DFT results

[DFT-PBEsol] PdNiSi2 (Pmc21), +3% biaxial strain in the (100) plane, other dimensions held: mean distance to the nearest neighbour = 2.364 Å, shortest distance from Ni to its first shell of neighbours = 2.338 Å, longest distance from Ni to its first shell of neighbours = 2.483 Å
[DFT (LDA)] c-boron monoarsenide: volume = 13.3 Å³/atom; vs experiment: volume = 13.63 Å³/atom (diffraction)
[MACE-MPA-0 (machine-learned potential)] ordered Ba0.5Sr0.5TiO3 (R3m), -2.4% biaxial strain in (0001), no Poisson relaxation: energy relative to the unstrained cell = 16.84 meV/atom, mean in-plane stress, positive in tension = -9.279 GPa
[PET-OMat-S (machine-learned potential)] β-Fe2PO5 (I41/amd), +0.5% uniaxial strain along [110]: energy relative to the unstrained cell = 0.165 meV/atom, uniaxial stress, positive in tension = 0.892 GPa
[PET-MAD-S 1.6+D3(BJ) (machine-learned potential)] ordered Ge0.2Si0.8C (I-4m2), constrained to the PbSi4C5 lattice: elastic constant C44 = 191.5 GPa, Poisson's ratio (Hill average) = 0.106, longitudinal speed of sound in a polycrystal = 10.10 km/s, transverse speed of sound in a polycrystal = 6.704 km/s, elastic Debye temperature = 963.4 K
[HSE06@PBE] ordered W0.75Mo0.25S1.75Se0.25 (P3m1): computed smallest direct gap = 2.002 eV
[PET-OMat-S+D3(BJ) (machine-learned potential)] Bi3Te2Se (P3m1): elastic constant C44 = 24.77 GPa
[PET-OMAD-S (machine-learned potential)] Ruddlesden–Popper Sr3Ti2O7 (I4/mmm), (001) biaxial strain, ε = -2%: volume = 12.4 Å³/atom; vs experiment: unstrained Sr3Ti2O7 (I4/mmm): volume = 12.92 Å³/atom (diffraction)
[optB88-vdW+U] Ta3VO10 (Pm), pressurized to 15 GPa (remark: doubtful): mean electron effective mass = 1.57 m_e
[GFN1-xTB (tight binding)] rock-salt InAs (Fm-3m): volume = 19.5 Å³/atom; vs experiment: InAs (F-43m): volume = 27.79 Å³/atom (diffraction)
[DFT-r2SCAN] ordered In0.25Sc0.5Al0.25N (I-4m2): computed smallest direct gap = 2.008 eV
[DFT-PBE] CaPbSn2O6 (Amm2), pressurized to 4 GPa: mean electron effective mass = 0.52 m_e
[DFT-PBE] NaBr (sodium bromide) (Pm-3m): volume = 26.0 Å³/atom; vs experiment: NaBr (Fm-3m): volume = 26.65 Å³/atom (305 K, diffraction)
[DFT-PBEsol] MgY2NiCd (Cmmm): volume = 22.4 Å³/atom
[DFT-PBE] CdPbSSe (P3m1): hole mass (harmonic mean over directions) = 0.707 m_e
[PET-OMAD-S (machine-learned potential)] TaVS5 (P2/m), at 4 GPa: volume = 18.3 Å³/atom
[PBE+U] K3VF7 (P4/mbm): largest spin moment on one atom = 0.980 μB
[DFT-PBEsol] ordered AlP0.5Sb0.5 (R-3m): lowest optical phonon at the zone centre (negative if imaginary) = 112.5 cm⁻¹
[rSCAN] Sn2GePb (P3m1) (remark: doubtful: it includes the strain energy of another functional's geometry): formation energy = 0.14 eV/atom
[revPBE] ordered Hf0.5Ti0.5O2 (I-4m2): computed band gap = 2.17 eV; vs experiment: Hf0.5Ti0.5O2 (orthorhombic, Pbcn): optical gap = 3.42 eV (film, as deposited, indirect allowed transition, XPS Hf:Ti 0.48:0.52, optical absorption)
[SevenNet-l3i5+D3(BJ) (machine-learned potential)] ordered In0.5Ga0.5S (P-6m2): lowest optical phonon at the zone centre (negative if imaginary) = 17.02 cm⁻¹
[HSE06@PBE] BaCl2 (barium dichloride) (Pnma): computed smallest direct gap = 6.328 eV
[WC] D022 tantalum trialuminide: density of states within about 0.2 eV of the Fermi level = 0.166 states/eV per atom, mean Fermi velocity = 3.449 10⁵ m/s
[DFT-PBEsol] SrCaTa2O6 (Amm2): volume = 12.0 Å³/atom